Formula; Symmetry; System; measured; Method; Remark; Result
InBi2SbSe6; -; two-dimensional (2D) nanosheet; -; PBE+D4; -; theoretical minimum direct band gap 1.156 eV
Pb4S2SeTe; Pm; -; -; r²SCAN; doubtful; CBM effective mass 0.29 m_e
ZnSiPBi; R3m; -; -; r²SCAN; -; "density of states at the Fermi level 0.630 states/eV per atom; mean Fermi velocity ⟨vF⟩ 5.070 10⁵ m/s"
rocksalt GaN; -; -; GaN (wurtzite, P63mc): electronic permittivity = 5.2 (averaged over three Cartesian directions); GGA-PBE; -; direction-averaged optical dielectric constant 8.482
Al6N5P; Cm; (001) in-plane biaxial strain of -3%; -; GGA-PBE; -; V/N 12 A^3/atom
Sn2Hg3Pt3; Pm; -; -; GGA-PBE; doubtful: it includes the strain energy of another functional's geometry; ΔHf -0.1 eV per atom
Sc2Te3; -; sheet; -; HSE06; -; theoretical band-gap energy 1.1 eV
GaInSc2B2N6; C2; -; -; PET-MAD-S 1.6+D3(BJ) (machine-learned potential); -; wavenumber of the lowest-lying optical phonon at the Brillouin zone centre (negative if imaginary) -38.89 cm-1
AlYO3; P3m1; -; AlYO3 (P63/mmc): volume = 12.34 Å³/atom (diffraction); r²SCAN; -; V/N 12 A^3/atom
In2Sc2YN5; Cmmm; -; -; GGA-PBE; -; V/N 13 A^3/atom
RuPbO3; R3m; -; -; GGA-PBE; not the ground state; net spin moment 0.4 μ_B/atom
L12 Ru3Nb; Pm-3m; -; -; r²SCAN; -; V/N 15 A^3/atom
CaSrZr2O6; P4/mmm; -; -; GGA-PBE; -; ΔHf -3.2 eV per atom
NiCo2Ru6Nb3; Pmm2; at 12 GPa; -; GGA-PBE; -; theoretical band-gap energy 0.0 eV
TiN; -; at the lattice parameters of ScN; -; GGA-PBEsol; -; "D(E) averaged from about 0.2 eV below to about 0.2 eV above EF 0.533 states/eV per atom; mean Fermi velocity ⟨vF⟩ 5.886 10⁵ m/s"
RuSr2GeO6; I4/m; at the lattice parameters of Sr2RuSnO6; -; GGA-PBE; -; maximum spin magnetic moment on a single atom 1.062 μB
Ti2CGe MAX phase; -; -1.5% uniaxial deformation along [0001]; "unstrained Ti2CGe (MAX phase, P63/mmc): a = 3.07, c = 12.93 Å; unstrained Ti2CGe (P63/mmc): density = 5.68 g/cm³ (theoretical density from lattice parameters)"; GGA-PBEsol; -; "lattice constant a 3.067 Å; cell length c 12.70 Å; density ρ 5.790 g/cm3; average nearest-neighbor distance 2.254 Å; shortest Ti nearest-neighbour distance 2.106 Å; maximum first-shell bond length around titanium 2.106 Å"
AlIn2Sb2As; P3m1; (0001) in-plane biaxial strain of +1.2%; -; GGA-PBEsol; -; "E_strain 2.406 meV/atom; average in-plane stress (tensile positive) 1.220 GPa"
AgCu2Al; R3m; at 3 GPa; -; PET-OMAD-S (machine-learned potential); -; V/N 13 A^3/atom
ordered Hf0.5Zr0.5S2; P-3m1; -; -; LDA; -; theoretical band-gap energy 0.8 eV
HgCd2S2Se; P3m1; (0001) in-plane biaxial strain of -0.8%; -; optB86b-vdW; -; V/N 27 A^3/atom
AlGaNP; P3m1; (0001) in-plane biaxial strain of -1%; -; LDA; without LO-TO splitting; highest-frequency Γ mode without LO–TO splitting 707 cm-1
Ge2Si5C5; Cm; -; -; r²SCAN; doubtful; D(E) averaged from about 0.4 eV below to about 0.4 eV above EF 0.102 states/eV per atom
La2NiTi3O10; I-4m2; +3% biaxial strain in the (110) plane, other dimensions held; -; GGA-PBE; -; D(E) averaged from about 0.4 eV below to about 0.4 eV above EF 0.208 states/eV per atom